Crystal	Symmetry	Case	Theory	Remark	Result	lab value
Mo3SnSe8	Pmm2	-	rev-vdW-DF2	-	density of states within about 0.4 eV of the Fermi level 0.271 states/eV per atom	-
trigonal TaSi₂C₃	P3m1, trigonal	(0001) plane strained biaxially by +1%	DFT-LDA	-	density of states within about 0.2 eV of the Fermi level 0.397 states/eV per atom	-
monoclinic SnSi₂O₆	C2, monoclinic	-2.4% equibiaxial strain in (001), other strain components zero	DFT (PBE)	-	computed smallest direct gap 3.494 eV	-
monoclinic NiPt₂TiSi₄	Pm, monoclinic	+2% equibiaxial strain in (010), other strain components zero	DFT (PBEsol)	-	mean distance to the nearest neighbour 2.421 Å; shortest distance from Ni to its first shell of neighbours 2.370 Å; longest distance from Ni to its first shell of neighbours 2.508 Å	-
tetragonal AlGa₃In₄N₈	P4̄, tetragonal	(001) plane strained biaxially by +3%	GFN1-xTB (tight binding)	-	energy relative to the unstrained cell 9.093 meV/atom; mean in-plane stress, positive in tension 3.246 GPa	-
orthorhombic AlIn₃P₂Sb₂	Amm2, orthorhombic	-	DFT (PBE)	without LO-TO splitting	highest zone-center phonon 338 cm-1	-
monoclinic Mo₃WSTe₇	Pm, monoclinic	[010]–[001] shear strain: +2.25%	LAK	-	density of states within about 0.4 eV of the Fermi level 0.249 states/eV per atom	-
rhombohedral CdCl₂	R3̄m, rhombohedral	-	rVV10	-	volume 25.3 Å³/atom	volume 24.94 Å³/atom (diffraction)
SnPbCl₄	-	sheet	SCAN	-	electron affinity 4.38 eV	-
monoclinic TaScSb₂Cl₂	P2/m, monoclinic	-	PBE+D3(BJ)	-	mean distance from the Sb site to its 5 nearest neighbours 2.993 Å	-
cubic OsGe	P2₁3, cubic	-	r2SCAN meta-GGA	without LO-TO splitting	highest zone-center phonon 312 cm-1	-
orthorhombic Ga₃P₂As	Imm2, orthorhombic	-	MACE-MPA-0 (machine-learned potential)	-	bulk modulus 78 GPa	-
TlBiI4	Cmmm	-	GLLB-SC	-	hole mass (harmonic mean over directions) 0.447 m_e	-
orthorhombic NiPt₂Ge₂	Amm2, orthorhombic	at p = 7.5 GPa	PET-OMAD-S (machine-learned potential)	-	volume 14.3 Å³/atom	-
PbCl₂	-	sheet	DFT (PBEsol)	-	lattice constant a 4.278 Å; mean distance to the nearest neighbour 2.890 Å; height between the outermost atoms 3.000 Å	-
rhombohedral RhMo	R3̄m, rhombohedral	-	DFT (PBEsol)	-	volume 14.4 Å³/atom	-
zinc-blende GaN	F4̄3m, cubic	-	PBE+D3(BJ)	without LO-TO splitting	highest zone-center phonon 573 cm-1	highest zone-centre phonon 552 cm⁻¹
trigonal InBNSb	P3m1, trigonal	(0001) plane strained biaxially by +1.2%	DFT (PBEsol)	without LO-TO splitting	highest zone-center phonon 848 cm-1	-
Pd3Ni3GeSi2	P-6	+1% biaxial strain in the (0001) plane	SevenNet-l3i5 (machine-learned potential)	-	volume 13.2 Å³/atom	-
tetragonal Sn₂LaKO₆	P4/mmm, tetragonal	-	r2SCAN meta-GGA	-	volume 13.4 Å³/atom	-
tetragonal TiBaO₃	P4mm, tetragonal	-	PET-OMAD-S (machine-learned potential)	-	volume 12.7 Å³/atom	volume 12.85 Å³/atom (diffraction)
CdF₂	-	sheet, in-plane strain: +2%, biaxial	PW91	-	electron affinity 4.92 eV	-
orthorhombic Al₂Mg	Cmcm, orthorhombic	-	r2SCAN meta-GGA	-	volume 17.8 Å³/atom	-
rhombohedral SnMn₃N	R3̄m, rhombohedral	(0001) plane strained biaxially by +1.6%	MACE-MPA-0 (machine-learned potential)	doubtful	energy relative to the unstrained cell 3.590 meV/atom; mean in-plane stress, positive in tension 2.863 GPa	-